Ca₅B₃O₉F in Cm, No. 8 by r2SCAN meta-GGA → static dielectric constant 10.5
calcium ferrite-type SrIn₂O₄ by r2SCAN meta-GGA → static dielectric constant 13.3 [lab value: static permittivity 12.3 (polycrystal, 96.5% dense, microwave dielectric measurement)]
PoGa₂Te₄ in I4/m, No. 87 by r2SCAN meta-GGA → static dielectric constant 17.9
NaSr₂LaSe₄ in P2/m, No. 10, -1.5% biaxial strain in the (001) plane by r2SCAN meta-GGA → static dielectric constant 12.5
Pb3SnO6 in R-3 by DFT (PBEsol) → static dielectric constant 48.0
Rb₂GeF₂Cl₄ in C2/m, No. 12 by DFT (PBEsol) → static dielectric constant 6.5
ordered Ga₀.₄Sc₀.₄Al₀.₂N in R3m, No. 160, at 9 GPa by r2SCAN meta-GGA → static dielectric constant 36.8
Y₂InCu₃O₆ in C2/m, No. 12 by DFT (PBEsol) → static dielectric constant 10.8